Computed values

Compound & Space group & System & Functional & Remark & Result & lab value \\
\hline
mixed-valence perovskite CsAuBr₃ & - & - & r2SCAN & - & a-axis length 7.796 Å; c-axis lattice parameter 11.48 Å; mass density 5.424 g/cm3; mean distance to the closest neighbouring atom 2.763 Å; shortest Au–neighbor distance in the first coordination shell 2.442 Å; first-shell Au bond distance (max.) 2.492 Å & a = 7.787 Å (tetragonal distorted perovskite, single crystal, 298 K, single-crystal X-ray diffraction) \\
trigonal Co₃Pt₄Cu₅ & No. 156 & - & PBEsol & - & a-axis length 2.636 Å; c-axis lattice parameter 25.29 Å; mass density 13.91 g/cm3; mean distance to the closest neighbouring atom 2.520 Å; shortest Co–neighbor distance in the first coordination shell 2.382 Å; first-shell Co bond distance (max.) 2.636 Å & - \\
Y2WMoGe2C & Cm & +1.5% uniaxial strain along [001] & r2SCAN & - & a-axis length 11.14 Å; cell length b 3.827 Å; c-axis lattice parameter 7.269 Å; mass density 8.003 g/cm3; mean distance to the closest neighbouring atom 2.341 Å; shortest Ge–neighbor distance in the first coordination shell 2.571 Å & - \\
tetragonal MgNi₈ & No. 139 & spin-restricted & PBEsol & - & a-axis length 7.464 Å; c-axis lattice parameter 3.510 Å; mass density 8.389 g/cm3; mean distance to the closest neighbouring atom 2.420 Å & - \\
MgCu7S5Se3 & P3m1 & - & r2SCAN & - & a-axis length 3.740 Å; c-axis lattice parameter 24.96 Å; mass density 4.758 g/cm3; mean distance to the closest neighbouring atom 2.272 Å; shortest Se–neighbor distance in the first coordination shell 2.351 Å; first-shell Se bond distance (max.) 2.482 Å & - \\
monoclinic C₈H₃₂B₆CrO₂ & No. 14 & at 3 GPa & r2SCAN+rVV10 & not the ground state & a-axis length 8.559 Å; cell length b 8.046 Å; c-axis lattice parameter 11.89 Å; mean distance to the closest neighbouring atom 1.176 Å; first-shell Cr bond distance (max.) 1.963 Å; volume strain ε_V -12.61 % & C8H32B6CrO2 (P21/c): a = 9.224, b = 8.725 Å (single crystal, 193 K, single-crystal X-ray diffraction, on the paper's own axes) \\
C30H20 & P-1 & at 1 GPa & HSE06+D3 & - & a-axis length 9.088 Å; cell length b 10.54 Å; c-axis lattice parameter 10.62 Å; mass density 1.383 g/cm3; mean distance to the closest neighbouring atom 1.144 Å; shortest H–neighbor distance in the first coordination shell 1.079 Å & - \\
orthorhombic CoGaAl₂ & No. 63 & - & r2SCAN & - & a-axis length 3.028 Å; cell length b 9.174 Å; c-axis lattice parameter 7.949 Å; mass density 5.493 g/cm3; mean distance to the closest neighbouring atom 2.437 Å; shortest Al–neighbor distance in the first coordination shell 2.421 Å & - \\
BiSeBr & P3m1 & - & r2SCAN+D3(BJ) & - & a-axis length 4.130 Å; c-axis lattice parameter 6.432 Å; mass density 6.428 g/cm3; mean distance to the closest neighbouring atom 2.915 Å & BiSeBr (Pnma): density 6.94 g/cm³ (298 K, X-ray) \\
rhombohedral Cd₅Hg₂Te₇ & No. 160 & ε_biax = -1.5% in the (0001) plane & r2SCAN & - & a-axis length 4.575 Å; c-axis lattice parameter 80.47 Å; mass density 6.341 g/cm3; mean distance to the closest neighbouring atom 2.823 Å; shortest Cd–neighbor distance in the first coordination shell 2.820 Å; first-shell Cd bond distance (max.) 2.837 Å & - \\
trigonal Mn₃Fe₂Ni & No. 156 & - & r2SCAN & - & a-axis length 2.679 Å; c-axis lattice parameter 12.80 Å; mass density 6.994 g/cm3; mean distance to the closest neighbouring atom 2.576 Å & - \\
orthorhombic barium platinate (BaPtO₃) & No. 63 & - & r2SCAN & - & a-axis length 3.276 Å; cell length b 10.81 Å; c-axis lattice parameter 7.774 Å; mass density 9.172 g/cm3; mean distance to the closest neighbouring atom 2.177 Å & - \\
triclinic C₁₄H₁₂Cl₆Si₂ & No. 2 & ε_biax = +0.5% in the (001) plane & HSE06+D3 & - & a-axis length 6.472 Å; cell length b 8.665 Å; c-axis lattice parameter 9.493 Å; mass density 1.599 g/cm3; mean distance to the closest neighbouring atom 1.318 Å; shortest C–neighbor distance in the first coordination shell 1.082 Å & - \\
Sb8Te3 & R-3m & - & r2SCAN+rVV10 & - & a-axis length 4.323 Å; c-axis lattice parameter 64.59 Å; mass density 6.465 g/cm3; mean distance to the closest neighbouring atom 2.980 Å & a = 4.271, c = 63.896 Å (powder, 90 K, diffraction) \\
TaW3SSe7 & P3m1 & -1.5% uniaxial strain along [11-20] & r2SCAN+D3(BJ) & - & a-axis length 3.317 Å; c-axis lattice parameter 25.90 Å; mass density 8.949 g/cm3; mean distance to the closest neighbouring atom 2.517 Å; shortest Ta–neighbor distance in the first coordination shell 2.556 Å; first-shell Ta bond distance (max.) 2.570 Å & - \\
CuNbO3 & P21/c & +0.8% biaxial strain in the (100) plane & r2SCAN & - & a-axis length 5.583 Å; cell length b 5.168 Å; c-axis lattice parameter 7.751 Å; mass density 6.105 g/cm3; mean distance to the closest neighbouring atom 1.923 Å; shortest Nb–neighbor distance in the first coordination shell 1.884 Å & - \\
HfIr6Sn & Cmmm & P4/mmm order & r2SCAN & - & a-axis length 5.597 Å; cell length b 5.598 Å; c-axis lattice parameter 7.881 Å; mass density 19.50 g/cm3; mean distance to the closest neighbouring atom 2.783 Å & - \\
rhombohedral In₄BNP₄ & No. 160 & ε_[0001] = -3.6%, uniaxial & r2SCAN & - & a-axis length 3.903 Å; c-axis lattice parameter 46.45 Å; mass density 4.941 g/cm3; mean distance to the closest neighbouring atom 2.256 Å; shortest B–neighbor distance in the first coordination shell 1.916 Å; first-shell B bond distance (max.) 1.916 Å & - \\
monoclinic tritin octafluoride (Sn₃F₈) & No. 14 & - & r2SCAN+rVV10 & - & a-axis length 5.045 Å; cell length b 5.277 Å; c-axis lattice parameter 13.37 Å; mass density 5.116 g/cm3; mean distance to the closest neighbouring atom 2.020 Å; β angle of the conventional unit cell 112.1 deg & a = 5.215, b = 5.321 Å (single crystal, single-crystal X-ray diffraction, on the paper's own axes) \\
Zn4SSePo2 & I-42m & +3% uniaxial strain along [110] & HSE06 & - & a-axis length 6.045 Å; c-axis lattice parameter 11.71 Å; mass density 6.140 g/cm3; mean distance to the closest neighbouring atom 2.503 Å; shortest Se–neighbor distance in the first coordination shell 2.534 Å; first-shell Se bond distance (max.) 2.570 Å & - \\
D019 Ni₃In & - & - & r2SCAN & - & a-axis length 5.288 Å; c-axis lattice parameter 4.185 Å; mass density 9.535 g/cm3; mean distance to the closest neighbouring atom 2.518 Å; shortest Ni–neighbor distance in the first coordination shell 2.475 Å; first-shell Ni bond distance (max.) 2.813 Å & a = 5.32 Å (Ni3Sn type) \\
monoclinic C₇H₃F₂N & No. 11 & at 3 GPa & r2SCAN+D3(BJ) & - & a-axis length 3.450 Å; cell length b 7.275 Å; c-axis lattice parameter 10.03 Å; mass density 1.835 g/cm3; mean distance to the closest neighbouring atom 1.194 Å; shortest N–neighbor distance in the first coordination shell 1.156 Å & - \\
BaS & Pm-3m & at 3 GPa & HSE06 & - & a-axis length 3.750 Å; mass density 5.332 g/cm3; mean distance to the closest neighbouring atom 3.248 Å; shortest S–neighbor distance in the first coordination shell 3.248 Å; first-shell S bond distance (max.) 3.248 Å; volume strain ε_V -5.373 % & BaS (cubic, Fm-3m) at ambient pressure: density 4.25 g/cm³ (298 K) \\
Nb2V3Mo & R-3m & -1% biaxial strain in the (0001) plane & r2SCAN & - & a-axis length 5.072 Å; c-axis lattice parameter 12.48 Å; mass density 7.788 g/cm3; mean distance to the closest neighbouring atom 2.683 Å; shortest Nb–neighbor distance in the first coordination shell 2.974 Å; first-shell Nb bond distance (max.) 3.112 Å & - \\